Calculated properties

Formula & Space group & System & experiment & Functional & Remark & Result \\
\hline
wurtzite cadmium sulfide & - & (0001)-plane biaxial strain: +0.75% & unstrained CdS (wurtzite, P63mc): band gap 2.45 eV & DFT-PBE & - & calculated direct band gap 1.070 eV \\
Sr2ZrNbO6 & P4/m & - & - & MACE-MPA-0 (machine-learned potential) & - & softest optical mode frequency at q = 0 (negative if unstable) 20.63 cm^-1 \\
InH2F & P4/mmm & - & - & DFT (LDA) & - & density of states N(E) averaged over approximately EF ± 0.2 eV 0.070 states/eV per atom \\
NiFe & R-3m & under uniaxial strain of -1% in the [11-20] direction & unstrained NiFe (alloy, Fm-3m): ordered moment 2.6 μB (for Fe, neutron diffuse scattering) & DFT-PBE & - & density of states N(E) averaged over approximately EF ± 0.2 eV 0.905 states/eV per atom; ⟨vF⟩ 3.449 10⁵ m/s; spin polarization P close to the Fermi level -43.85 %; largest on-site spin moment 2.398 Bohr magnetons \\
VNb2CN2 & P-3m1 & - & - & MACE-MPA-0 (machine-learned potential) & - & elastic modulus C44 177.0 GPa; polycrystalline Poisson's ratio ν (Hill average) 0.290; polycrystalline longitudinal sound velocity 7.783 km/s; polycrystalline transverse sound velocity 4.231 km/s; θD from elastic constants 645.4 K \\
ordered W0.5Mo0.5S1.75Se0.25 & P3m1 & at a pressure of 1.5 GPa & - & GFN1-xTB (tight binding) & doubtful: it relaxed to a cell whose proportions differ from the given one's by over 8% & V/N 17.1 Å^3/atom \\
ordered AlAs0.5Sb0.5 & R3m & under uniaxial strain of +3% in the [11-20] direction & - & SevenNet-0 (machine-learned potential) & without LO-TO splitting & ω_max(Γ) 310 cm^-1 \\
ordered Ba0.5Sr0.5HfO3 & P4/mmm & under uniaxial strain of -1% in the [001] direction & - & DFT-PBE & - & V/N 14.4 Å^3/atom \\
Pb2MgS2Se & P-3m1 & (0001)-plane biaxial strain: +1% & - & LDA (VWN) & - & calculated direct band gap 0.606 eV \\
Au3SbS3 & R3c & - & - & PET-OMat-S+D3(BJ) (machine-learned potential) & - & softest optical mode frequency at q = 0 (negative if unstable) 36.36 cm^-1 \\
ordered BaZr0.5Ti0.5O3 & Fm-3m & - & - & AM05 & - & effective mass of electrons 0.58 m₀ \\
ordered Mg0.5Zn0.5O & Cm & (010)-plane biaxial strain: +1% & Mg0.5Zn0.5O (alloy, P63mc): band gap 4.5 eV (film) & HSE06@PBE & - & calculated electronic band gap 3.51 eV \\
ordered Sc0.5Al0.25In0.25N & Pmm2 & (001)-plane biaxial strain: -0.8% & - & DFT-PBEsol & - & hole effective mass (harmonic mean over directions) 0.587 m₀; E_strained − E_unstrained 2.153 meV per atom; mean biaxial stress (tension positive) -3.774 GPa \\
WSnS2Te2 & Imm2 & (100)-plane biaxial strain: +1% & - & DFT-PBEsol & - & lattice parameter a 6.996 Å; lattice parameter b 8.381 Å; lattice constant c 11.48 Å; crystal density 6.134 g/cm³; mean distance to the closest neighbouring atom 2.555 Å; shortest Sn nearest-neighbour distance 2.632 Å \\
AlB2-type CaSi2 & P6/mmm & - & CaSi2 (R-3m): formation enthalpy -0.5217 eV/atom & DFT (r2SCAN) & - & heat of formation -0.33 eV per atom \\
ordered Ta0.5Nb0.5N & C2/m & at a pressure of 3 GPa & - & DFT (r2SCAN) & - & lattice parameter a 10.33 Å; lattice parameter b 3.087 Å; lattice constant c 5.442 Å; crystal density 11.69 g/cm³; mean distance to the closest neighbouring atom 2.136 Å; shortest Ta nearest-neighbour distance 2.063 Å \\
Y2ZrO5 & C2/c & (001)-plane biaxial strain: +0.75% & - & DFT-PBE & - & V/N 14.6 Å^3/atom \\
GaAl5As6 & Pm & - & - & DFT-PBEsol & - & V/N 22.9 Å^3/atom \\
CaLi2 & I4/mmm & - & - & MS2 & - & density of states N(E) averaged over approximately EF ± 0.2 eV 0.736 states/eV per atom \\
TiCo3Al2 & P-3m1 & - & - & PET-OMat-S (machine-learned potential) & - & B0 175 GPa \\
GaAl2BAs4 & Cm & at a pressure of 3 GPa & - & PET-MAD-S 1.6 (machine-learned potential) & - & V/N 19.9 Å^3/atom \\
ZnSnO3 (zinc metastannate) & C2/m & - & - & DFT-PBE & - & V/N 12.8 Å^3/atom \\
Sn4S7Se & Pm & +1.5% uniaxial strain along [100] & - & SevenNet-l3i5+D3(BJ) (machine-learned potential) & - & V/N 23.5 Å^3/atom \\
SnReS2Se2 & P3m1 & +0.5% biaxial strain in the (0001) plane & - & rev-vdW-DF2 & - & V/N 22.0 Å^3/atom \\